- cubic BeHg6MgS8 [#216]: revTPSS (remark: doubtful: it includes the strain energy of another functional's geometry) E_f -0.34 eV atom⁻¹
- hexagonal CaGa6NiPd3 [#187]: DFT-PBEsol E_f -0.59 eV atom⁻¹
- monoclinic Ga4Y5 [#12]: optB88-vdW (remark: doubtful: it includes the strain energy of another functional's geometry) E_f -0.62 eV atom⁻¹
- orthorhombic Al2B2Fe3 [#65]: DFT-r2SCAN E_f -0.26 eV atom⁻¹
- rutile magnesium fluoride [#136]: TM (remark: doubtful: it includes the strain energy of another functional's geometry) E_f -3.65 eV atom⁻¹; vs expt.: formation enthalpy -1124.2 kJ/mol, or -3.8839 eV/atom (298 K)
- orthorhombic ordered Zr0.5Ti0.5O2 [#31]: mBEEF E_f -3.44 eV atom⁻¹; vs expt.: ZrTiO4 (alloy, Pbcn): formation enthalpy -2024 kJ/mol, or -3.496 eV/atom (298.15 K, oxide-melt solution calorimetry)
- tetragonal BeHg3Te4 [#121]: rMS-RPBEl E_f -0.25 eV atom⁻¹
- orthorhombic SiTaV [#62]: DFT-HSE06 (remark: doubtful: it includes the strain energy of another functional's geometry) E_f -0.78 eV atom⁻¹